DFT results

cadmium mercury telluride Cd2Hg3Te5 in No. 160, -1% (0001) biaxial strain | SevenNet-l3i5 (machine-learned potential) (remark: without LO-TO splitting) | highest Γ-point phonon frequency 139 1/cm
cubic BaMoO3 | DFT-PBEsol (remark: without LO-TO splitting) | highest Γ-point phonon frequency 561 1/cm
tungsten carbide W2C in No. 140 | DFT-r2SCAN (remark: without LO-TO splitting) | highest Γ-point phonon frequency 644 1/cm
Sn3S3Se2Te in No. 146 | PET-OMAD-S+D3(BJ) (machine-learned potential) (remark: doubtful: it relaxed to a cell whose proportions differ from the given one's by over 8%; without LO-TO splitting) | highest Γ-point phonon frequency 286 1/cm
intermetallic Pt5Al in No. 189 | DFT-HSE06 (remark: without LO-TO splitting) | highest Γ-point phonon frequency 208 1/cm
Ca4N2ClI in No. 187 | DFT-r2SCAN (remark: without LO-TO splitting) | highest Γ-point phonon frequency 493 1/cm
lithium oxide Li2O in No. 225, under uniaxial strain of +4.5% in the [001] direction, other dimensions fixed | DFT-r2SCAN (remark: without LO-TO splitting) | highest Γ-point phonon frequency 542 1/cm; vs lab value: unstrained Li2O (antifluorite, Fm-3m): highest zone-centre phonon = 520 cm⁻¹ (powder, Raman spectroscopy)
CF5NS2 in No. 2, at 1 GPa | rVV10 (remark: without LO-TO splitting) | highest Γ-point phonon frequency 1877 1/cm